{"formula": "HAlO2", "sg": "Cmc21", "xc": "optPBE-vdW", "E_form [eV atom⁻¹]": -2.47, "measured": "formation enthalpy -995.3 kJ/mol (powder, high-temperature oxide-melt calorimetry)"}
{"formula": "lanthanum diselenide", "sg": "Immm, orthorhombic", "case": "+0.75% equibiaxial strain in (010)", "xc": "HSE", "theoretical bandgap energy [eV]": 1.87, "measured": "LaSe2 (P21/c): band gap 1.06 eV (film, optical transmission)"}